First-principles data

Compound, Symmetry, Case, Theory, Remark, Result, observed
SrY2CoO5, Immm, (001) in-plane biaxial strain of +2.4%, PBEsol, "doubtful: the k-mesh, or the interpolation on it, may be too coarse", magnetic moment 0.24 μB per atom, -
ordered KCl0.75Br0.25, Pmmm, (010) in-plane biaxial strain of -2.4%, LDA, -, "hole mass (harmonic mean over directions) 0.853 m_e; energy relative to the unstrained cell 5.316 meV/atom; mean in-plane stress, positive in tension -1.441 GPa", -
zinc-blende Si0.5Ge0.5, -, -1% uniaxial strain parallel to [111], GFN1-xTB (tight binding), -, volume 23.0 Å³ per atom, -
GeSi5, P-6m2, -, MS2, doubtful: it includes the strain energy of another functional's geometry, formation energy 0.03 eV per atom, -
tetragonal BaTiO3, P4mm, -, PBE, -, electron effective mass 0.64 electron masses, electron mass = 6.5 m_e
rutile GeO2, P42/mnm, -1.5% uniaxial strain along [001], PET-OMAD-S (machine-learned potential), -, volume 9.4 Å³ per atom, unstrained GeO2 (P42/mnm): volume = 9.23 Å³/atom (diffraction)
InGaO3, R3c, (0001) in-plane biaxial strain of +1.6%, PBEsol, without LO-TO splitting, highest zone-center phonon 611 cm⁻¹, -
NbV4Si3, I4/mcm, "ε_biax = +3.6% in the (001) plane, all other strains zero", r2SCAN, doubtful, energy relative to the unstrained cell 51.57 meV/atom, -